Task: estimate the DFT (PBEsol) result for ordered Mg0.25Zn0.75Se in P-4m2, #115.
Answer: bulk modulus B_0 60 GPa

Q: What does HSE06+D3(BJ) give for ordered ZrSSe0.5Te0.5 in P3m1, #156?
A: The bulk modulus B_0 is 40 GPa.

Task: estimate the optB86b-vdW result for AgNaC2 in P4/mmm, #123.
Answer: bulk modulus B_0 42 GPa

Q: What does HSE06 hybrid DFT give for PtLaO4 in P-1, #2?
A: The bulk modulus B_0 is 94 GPa.

Q: What does DFT (PBEsol) give for PbFe2O4 in Fd-3m, #227 (remark: not the ground state)?
A: The bulk modulus B_0 is 134 GPa.

Task: estimate the PET-MAD-S 1.6 (machine-learned potential) result for YScSe2 in R3m.
Answer: bulk modulus B_0 82 GPa

Q: What does r2SCAN meta-GGA give for ordered Hf0.5Ti0.5O2 in P2/c, #13?
A: The bulk modulus B_0 is 200 GPa.
In experiments on Hf0.5Ti0.5O2 (columbite-type (alpha-PbO2), disordered cations, Pbcn), the bulk modulus is 147 GPa (ceramic, 300 K, high-pressure x-ray diffraction).

Q: What does DFT-LDA give for TaCu3S3Te in R3m, #160?
A: The bulk modulus B_0 is 50 GPa.

Q: What does HSE06 hybrid DFT give for FeTi5 in P4/mmm, #123?
A: The bulk modulus B_0 is 139 GPa.

Task: estimate the optB88-vdW result for Bi3Al2Ga in Imm2, #44.
Answer: bulk modulus B_0 37 GPa

Q: What does MACE-MPA-0 (machine-learned potential) give for Ag2HgSiS4 in Pmn21?
A: The bulk modulus B_0 is 50 GPa.

Q: What does PET-OMat-S (machine-learned potential) give for ordered Nb0.5Ta0.5WSi in Fmm2, #42?
A: The bulk modulus B_0 is 237 GPa.